First-principles data

When triclinic Ca₃SrSb₄S₈F₄ (P1, no. 1) is calculated with DFT-r2SCAN, the volume is 22 Å³ per atom.
When IrBe5 (F-43m) is calculated with DFT-r2SCAN, the density is 7.55 g/cm³, the energy above competing phases is -76 meV/atom, the cohesive energy is 4.79 eV/atom and the states at Fermi level is 0.30 per eV per atom.
When monoclinic Ir₄GeSi₃ (Pm, no. 6) is calculated with r2SCAN, from the Fermi surface, the mean plasma frequency is 4.31 eV.
When tetragonal Al₂ReMoSi₂ (P4mm, no. 99) (spin-orbit: if heavy) is calculated with the bands' velocities (r2SCAN, with PBEsol's spin-orbit correction), the plasma energy in r2SCAN is 2.34 eV.
We ran DFT-r2SCAN on tetragonal InMg₃H₂ (P4mm, no. 99) and found that its bulk modulus is 48 GPa.
When cubic Sn₂Ag₃Ge₃P₆ (I4̄3m, no. 217) (temperature: 900, bands: hse06, carriers: electrons, doping: 19) is calculated with r2SCAN's bands fitted to HSE06's (with spin-orbit coupling), the band gap of the bands used, in HSE06 with spin-orbit coupling is 0.49 eV.
When hexagonal MoTiB₄ (P6/mmm, no. 191) (spin-orbit: if heavy) is calculated with anisotropic Eliashberg theory in r2SCAN, the superconducting temperature by anisotropic Eliashberg theory in r2SCAN, with any correction for spin-orbit coupling is 10.2 K.
We ran r2SCAN+rVV10 on the (111̄) monoclinic Ag₂GeTe₃ surface (Cc, no. 9) and found that its surface energy is 0.4 J/m².
We ran HSEsol on hexagonal MgBa₃Te₂S₃ (P6₃/m, no. 176) and found that its energy of formation is -1.8 eV per atom.
We ran Boltzmann equation in PET-MAD, on a structure that the potential relaxed and DFT didn't on rhombohedral GaGe₂Si₄As (R3m, no. 160) (temperature: 300) and found that its mean lattice thermal conductivity at 300 K by the Boltzmann equation in a learned potential is 50.62 W/(m K), its lattice thermal conductivity in its best direction at 300 K by the Boltzmann equation in a learned potential is 59.90 W/(m K), its lattice thermal conductivity in its worst direction at 300 K by the Boltzmann equation in a learned potential is 32.05 W/(m K), its ratio of the best direction's lattice thermal conductivity to the worst's at 300 K by the Boltzmann equation in a learned potential is 1.87, its mean lattice thermal conductivity with one isotope of each element at 300 K by the Boltzmann equation in a learned potential is 57.39 W/(m K) and its mean width of the phonons, as a share of their frequency, at 300 K by the Boltzmann equation in a learned potential is 0.31 %.
When orthorhombic CuSbTe₂ (Pnma, no. 62) (temperature: 600, bands: hse06, carriers: electrons, doping: 19) is calculated with AMSET without the carriers' screening of phonons (r2SCAN's bands fitted to HSE06's, with spin-orbit coupling), the Seebeck coefficient with 10¹⁹ electrons per cm³ at 600 K by AMSET is -407 μV/K, the peak power factor with electrons at 600 K by AMSET is 44.5 μW/(cm K²), the peak power factor with electrons at 600 K by AMSET along the best axis is 88.9 μW/(cm K²) and the ratio of the best axis's peak power factor with electrons at 600 K by AMSET to the worst axis's at that doping is 18.8.
When tetragonal PbCa₂H (P4/nmm, no. 129) is calculated with DFT (LDA), the volume is 22 Å³ per atom.
We ran DFT-r2SCAN on tetragonal AuTa₅ (P4/mmm, no. 123) and found that its energy of formation is 0.0 eV per atom.
When Tl2TeS (Fmmm) (temperature: 300, bands: hse06, doping: 20) is calculated with Boltzmann transport at a constant relaxation time (r2SCAN's bands fitted to HSE06's, with spin-orbit coupling), the Seebeck coefficient with 10²⁰ holes per cm³ at 300 K from the bands alone is 92 μV/K, the conductivity mass with 10²⁰ holes per cm³ at 300 K is 0.42 mₑ, the complexity factor with 10²⁰ holes per cm³ at 300 K is 2.2, the peak power factor with holes at 300 K for 10 fs is 6.3 μW/(cm K²), the peak power factor with holes at 300 K for 10 fs along the best axis is 15.2 μW/(cm K²) and the ratio of the best axis's peak power factor with holes at 300 K to the worst axis's at that doping is 10.5.
When rhombohedral MoTiMgO₆ (R3, no. 146) is calculated with r2SCANh, the calculated least direct gap is 3.92 eV, the calculated band gap with spin-orbit coupling is 3.77 eV, the density is 4.27 g/cm³ and the energy above competing phases is 112 meV/atom.
We ran DD-RSH-CAM with spin-orbit coupling on orthorhombic SnCaO₃ and found that its calculated excess of the least direct gap over the band gap by DD-RSH-CAM is 0.00 eV.
When MgPt5Si (P4/mmm) (spin-orbit: if heavy) is calculated with Ziman's formula (on r2SCAN's electron-phonon coupling, with PBEsol's spin-orbit correction), the rise of the phonon-limited resistivity with temperature at 300 K in r2SCAN, with any correction for spin-orbit coupling is 0.353 % per K.
As measured, Al2MgO4 (Fd-3m) has a thermal conductivity of 15.1 W/(m K) (spinel, ceramic). When Al₂MgO₄ spinel (Fd3̄m, no. 227) (temperature: 300, grain: 20) is calculated with Boltzmann equation in the hybrid HSE06, the mean lattice thermal conductivity at 300 K by the Boltzmann equation in HSE06 is 36.16 W/(m K), the lattice thermal conductivity in its worst direction at 300 K by the Boltzmann equation in HSE06 is 36.16 W/(m K), the ratio of the best direction's lattice thermal conductivity to the worst's at 300 K by the Boltzmann equation in HSE06 is 1.00, the mean width of the phonons, as a share of their frequency, at 300 K by the Boltzmann equation in HSE06 is 0.79 %, the share of the lattice thermal conductivity that is tunnelling between modes at 300 K by the Boltzmann equation in HSE06 is 3.45 % and the mean lattice thermal conductivity in HSE06 at 300 K in grains of 20 nm is 10.2 W/(m K).
When monoclinic Sn₂AlHg₃F₉ (C2/m, no. 12) is calculated with B3LYP, the calculated band gap is 3.4 eV.
We ran DFT-r2SCAN on rhombohedral Ni₄SiP₆S (R3, no. 146) and found that its shear modulus is 114 GPa and its Young's modulus is 273 GPa.
Measurements on Fe0.5Pd0.5 (alloy, Fm-3m) find a saturation moment per atom of 1.586 μB. When FePd (P4/mmm) is calculated with DFT-r2SCAN, the net moment is 1.7 μB per atom.
When the (311) surface of Sr2GaNbO6 (Fm-3m) is calculated with DFT-r2SCAN (remark: may be polar), the surface energy is 2.1 J/m².
When orthorhombic Y₂S₃ (Fddd, no. 70) is calculated with r2SCAN+rVV10, the bulk modulus is 55 GPa.
When Be3SiAs2Te2 (P-4m2) (temperature: 300) is calculated with Boltzmann equation in r2SCAN, the mean width of the phonons, as a share of their frequency, at 300 K by the Boltzmann equation in r2SCAN is 0.23 % and the share of the lattice thermal conductivity that is tunnelling between modes at 300 K by the Boltzmann equation in r2SCAN is 0.27 %.
We ran Boltzmann transport at a constant relaxation time (r2SCAN's bands fitted to HSE06's, with spin-orbit coupling) on NiPt3P8 (R-3) (temperature: 600, bands: hse06, doping: 21) and found that its Seebeck coefficient with 10²¹ electrons per cm³ at 600 K from the bands alone is -78 μV/K, its conductivity mass with 10²¹ electrons per cm³ at 600 K is 0.65 mₑ, its complexity factor with 10²¹ electrons per cm³ at 600 K is 3.0, its peak power factor with electrons at 600 K for 10 fs is 12.6 μW/(cm K²), its peak power factor with electrons at 600 K for 10 fs along the best axis is 18.0 μW/(cm K²) and its ratio of the best axis's peak power factor with electrons at 600 K to the worst axis's at that doping is 1.8.
In experiments on SrB2O4 (Pbcn), the refractive index is 1.66 (powder, at 589 nm, greatest principal value, grain immersion). We ran r2SCAN, of the electrons alone, at long wavelengths on rhombohedral SrB₂O₄ (R3̄c, no. 167) and found that its birefringence is 0.115 and its refractive index is 1.626.
We ran DFT-HSE06 on triclinic Ti₂P₄O₁₃S (P1, no. 1) and found that its calculated band gap is 3.4 eV.
When NaP4N7 (C2/c) is calculated with r2SCAN+rVV10, the volume is 11 Å³ per atom.
We ran DFT-r2SCAN on hexagonal Ti₇B₁₀N₂ (P6̄m2, no. 187) and found that its volume is 9 Å³ per atom.
When GaN (wurtzite, P63mc) is measured, the density is 6.09 g/cm³ (300 K) and the cohesive energy is 4.64 eV per atom. We ran DFT-r2SCAN on 4H-GaN (P6₃mc, no. 186) and found that its density is 6.09 g/cm³, its energy above competing phases is -621 meV/atom and its cohesive energy is 4.44 eV/atom.
We ran DFT-HSE06 on cubic NbBiK₂O₆ (Fm3̄m, no. 225) and found that its calculated band gap is 2.1 eV.
When rhombohedral Ti₄Y₂O₁₁ (R3̄c, no. 167) is calculated with DFT-r2SCAN, the density is 4.90 g/cm³ and the cohesive energy is 6.85 eV/atom.